Computed values

When NaCuZrTe3 (Cmcm) is calculated with r²SCAN+rVV10, the formation energy from the elements is -0.86 eV atom⁻¹.
We ran r2SCAN on Au2SO4 (C222) and found that its Fröhlich αe is 0.87, its large electron polaron binding energy is 40.7 meV, its ⟨ħω_LO⟩ is 49 meV, its high-frequency dielectric constant ε∞ used in the polaron model is 5.27 and its zero-frequency permittivity ε(0) used in polaron modelling is 7.1.
When MgSb2O6 (P312) is calculated with HSE06, the computed Eg^dir is 2.77 eV and the ρ_calc is 6.25 g/cc. Experimentally, MgSb2O6 (P42/mnm) has an optical gap of 4.3 eV (powder, optical). Experimentally, MgSb2O6 (byströmite, P42/mnm) has a density of 5.99 g/cm³ (calculated from X-ray cell).
When LuTeCl (Cmcm) is calculated with HSE06+D3, the computed Eg^dir is 2.20 eV, the ρ_calc is 6.47 g/cc and the energy above the convex hull of competing phases is 36 meV per atom.
We ran r²SCAN, of the electrons alone, at long wavelengths on Cs2O (P-3m1) and found that its refractive index anisotropy (Δn) is 0.087 and its optical index n is 2.022.
When K3HTe (Pm-3m) is calculated with r2SCAN, the formation energy from the elements is -0.87 eV atom⁻¹.
We ran r2SCAN on Tl2HgBr4 (P4/mmm) and found that its volume is 31.7 Å^3/atom.
We ran r2SCAN on orthorhombic ZnGeN2 (Pna2_1) and found that its conduction-band effective mass is 0.21 mₑ.
We ran r2SCAN on Li2BiSbO6 (C2) (remark: without LO-TO splitting) and found that its maximum zone-center phonon frequency (no LO-TO splitting) is 641 1/cm.
When AuSn2 (I4/mcm) is calculated with r2SCAN, the formation energy from the elements is 0.04 eV atom⁻¹. When AuSn2 (ε, Pbca) is measured, the formation enthalpy is -42.43 kJ/mol (273 K).
When MoO2F2 (Cc) is calculated with r2SCAN, the largest e33 over all crystal orientations is 0.95 C/m2, the maximum longitudinal piezoelectric coefficient d33 is 24.3 pC/N, the maximum longitudinal piezoelectric voltage coefficient is 285.7 mV m/N, the highest piezoelectric charge constant in shear is 40.8 pC/N, the hydrostatic piezoelectric charge coefficient is 18.9 pC/N and the largest squared coupling factor of the longitudinal thickness mode is 29.8 %.
When MgSb2Se4 (Fd-3m) is calculated with r²SCAN+rVV10, the conduction-band effective mass is 0.25 mₑ.